Mg4ZrAg5 (P4/mmm) (+1% biaxial strain in the (110) plane) was studied in r2SCAN meta-GGA, where its cell volume per atom equals 18.5 Å3/atom.
AuAs3O8 (C2/m) was studied in MACE-MPA-0 (machine-learned potential), where its cell volume per atom equals 15.1 Å3/atom.
Within DFT (PBEsol), NbW4Mo5 (P4/mmm) is found to have a cell volume per atom of 15.7 Å3/atom.
Fe₂CoNi (P4/mmm) was studied in SevenNet-0 (machine-learned potential), where its cell volume per atom equals 11.4 Å3/atom.
Sc2HfIn (P4/mmm) was studied in LAK, where its cell volume per atom equals 23.8 Å3/atom.
Cu₂CdSiSe₄ (I4̄2m) was studied in rSCAN, where its cell volume per atom equals 22.4 Å3/atom.
KSnH (P2₁/m) was studied in DFT (PBEsol), where its cell volume per atom equals 26.5 Å3/atom.
Ag₆Si (R3̄m) was studied in r2SCAN+rVV10, where its cell volume per atom equals 16.7 Å3/atom.
Within DFT-LDA, AuS2Cl (C2221) (remark: doubtful: it relaxed to a cell whose proportions differ from the given one's by over 8%) is found to have a cell volume per atom of 21.8 Å3/atom.
lanthanum stannate pyrochlore was studied in DFT (PBEsol), where its cell volume per atom equals 13.9 Å3/atom.
Within DFT (PBEsol), Ga₂B₂As₃Sb (P3m1) is found to have a cell volume per atom of 19.0 Å3/atom.
Within r2SCAN meta-GGA, Cd5Hg2Te7 (R3m) is found to have a cell volume per atom of 35.4 Å3/atom.
Within DFT (PBEsol), Sr₃VN₃ (Cmcm) is found to have a cell volume per atom of 18.3 Å3/atom.
Pb₂SnSiSb₄ (I4̄) (1.5 GPa) was studied in HSE06 hybrid DFT, where its cell volume per atom equals 27.0 Å3/atom.
Within DFT (PBEsol), MnPd₃Zn₄ (P4/mmm) (ε_biax = +2% in the (001) plane) is found to have a cell volume per atom of 13.7 Å3/atom.
Within r2SCAN meta-GGA, Na2MgHgF6 (R3) (R3 order with 50% unlike pairs) is found to have a cell volume per atom of 12.8 Å3/atom.
Within MACE-MPA-0 (machine-learned potential), Y₄SnPTe₂ (Imma) (C2/m chemical order, 62% hetero-pairs) is found to have a cell volume per atom of 28.2 Å3/atom.
Within HSE06 hybrid DFT, TiAu₄ (C2/m) is found to have a cell volume per atom of 17.1 Å3/atom.
CdPt₂Al (P4/mmm) was studied in r2SCAN meta-GGA, where its cell volume per atom equals 15.7 Å3/atom.
Within rSCAN, Au (gold) (P6/mmm) is found to have a cell volume per atom of 19.1 Å3/atom. In experiments on Au (Fm-3m), the volume is 16.96 Å³/atom (diffraction).
Pt5PdCo6 (Immm) (+2.4% biaxial strain in the (001) plane) was studied in EAM (force field), where its cell volume per atom equals 13.1 Å3/atom.
Within EAM (force field), Ta₇Mo (P4/mmm) is found to have a cell volume per atom of 17.6 Å3/atom.
HfGeO₄ (hafnium germanate) (P2₁/c) was studied in MACE-MPA-0 (machine-learned potential), where its cell volume per atom equals 11.1 Å3/atom. Experiment gives HfGeO4 (I41/a) a volume of 10.34 Å³/atom (diffraction).
Within PET-OMat-S (machine-learned potential), IrCuAl2 (Cmme) (-1.6% uniaxial strain along [010]) is found to have a cell volume per atom of 13.5 Å3/atom.
Cd₂Nb₂O₇ (cadmium pyroniobate) (C2/m) was studied in MACE-MPA-0 (machine-learned potential), where its cell volume per atom equals 16.3 Å3/atom. When Cd2Nb2O7 (Fd-3m) is measured, the volume is 12.67 Å³/atom (diffraction).
HfSi₅N₈ (I4̄) was studied in GFN1-xTB (tight binding), where its cell volume per atom equals 11.0 Å3/atom.
vacancy-ordered double perovskite rubidium hexachlorostannate (Fm3̄m) was studied in DFT (PBEsol), where its cell volume per atom equals 28.3 Å3/atom. Measurements on it find a volume of 28.94 Å³/atom (diffraction).
Within DFT (PBEsol), Ag2AuSb4 (C2/m) (+1% biaxial strain in the (001) plane) is found to have a cell volume per atom of 24.4 Å3/atom.
Mn3Pt4Ni4 (Immm) (-0.75% biaxial strain in the (001) plane) was studied in DFT (PBEsol) (remark: not the ground state), where its cell volume per atom equals 12.6 Å3/atom.
Within MACE-MPA-0 (machine-learned potential), PdNiSn (P-62m) is found to have a cell volume per atom of 15.9 Å3/atom.
Within DFT (PBEsol), MgTaRh2 (Fm-3m) is found to have a cell volume per atom of 15.0 Å3/atom.
Within mBEEF, Rb4ZrTiBi4 (I222) is found to have a cell volume per atom of 44.8 Å3/atom.